Simulation summary

With r2SCAN, we obtain for HfClF3 (I4mm) a cell volume per atom of 19.1 Å³/atom.
Calculations on UMn2BiN (P21/m) with r²SCAN+rVV10 yield a cell volume per atom of 18.8 Å³/atom.
With r2SCAN, we obtain for rhombohedral Fe$_3$Os$_2$ intermetallic (R$\bar{3}$m, rhombohedral) a cell volume per atom of 13.0 Å³/atom.
Calculations on RhPdAg2Zn4 (P4/mmm) with r2SCAN yield a cell volume per atom of 14.6 Å³/atom.
With PBE, we obtain for hexagonal W$_5$Si$_3$B (P6$_3$/mcm, hexagonal) (ISPIN = 1) a cell volume per atom of 13.7 Å³/atom.
Calculations on CsNbCl3 (P63/mmc) with r2SCAN yield a cell volume per atom of 28.4 Å³/atom.
With r2SCAN, we obtain for TlAuF4 (P4/mbm) a cell volume per atom of 18.4 Å³/atom.
Calculations on trigonal GeCl (P$\bar{3}$m1, trigonal) with r²SCAN+rVV10 yield a cell volume per atom of 27.9 Å³/atom.
With r²SCAN+rVV10, we obtain for monoclinic YThPSe$_3$ (P2$_1$/m, monoclinic) a cell volume per atom of 23.2 Å³/atom.
With PBE, we obtain for B1 Er1 La2 O6 (C2/m) a cell volume per atom of 15.1 Å³/atom.
Calculations on hexagonal barium copper phosphide (BaCuP) (P6$_3$/mmc, hexagonal) with r²SCAN+rVV10 yield a cell volume per atom of 23.0 Å³/atom.
With r2SCAN, we obtain for hexagonal LaCoNi$_4$ intermetallic (P6/mmm, hexagonal) a cell volume per atom of 14.1 Å³/atom.
With r²SCAN+rVV10, we obtain for MoI3 (R-3) a cell volume per atom of 35.6 Å³/atom.
Calculations on tetragonal FrAgAt$_2$ (I4/mcm, tetragonal) with r²SCAN+rVV10 yield a cell volume per atom of 42.7 Å³/atom.
Calculations on tetragonal FeCoPt$_2$ intermetallic (P4/mmm, tetragonal) with r2SCAN yield a cell volume per atom of 13.6 Å³/atom.
With r2SCAN, we obtain for monoclinic (SCl$_2$)(POCl$_3$) (P2$_1$/m, monoclinic) a cell volume per atom of 28.2 Å³/atom.
Calculations on Na4BaP2 (R-3m) with LAK yield a cell volume per atom of 25.1 Å³/atom.
Calculations on orthorhombic zirconium diphosphate (Pnnm, orthorhombic) with r2SCAN yield a cell volume per atom of 15.7 Å³/atom. Experimentally, ZrP2O7 (Pbca) has a volume of 14.01 Å³/atom (diffraction).
Calculations on tetragonal Ag$_2$HgGeTe$_4$ (I$\bar{4}$, tetragonal) with r²SCAN+rVV10 yield a cell volume per atom of 31.7 Å³/atom.
Calculations on orthorhombic LaPtIn intermetallic (Pnma, orthorhombic) with PBE yield a cell volume per atom of 24.3 Å³/atom.
Calculations on tetragonal thallium barium telluride (Tl$_2$BaTe$_4$) (P4/nbm, tetragonal) with r2SCAN yield a cell volume per atom of 39.3 Å³/atom.
With r2SCAN, we obtain for Li2Ca3Si2B12 (I4/mmm) a cell volume per atom of 12.5 Å³/atom.
Calculations on Cu4B4S7 (C2) with r2SCAN yield a cell volume per atom of 13.7 Å³/atom.
With r²SCAN+U, we obtain for thortveitite-type chromium(II) diphosphate a cell volume per atom of 11.7 Å³/atom. Experiment gives Cr2P2O7 (C2/c) a volume of 11.83 Å³/atom (140 K, diffraction).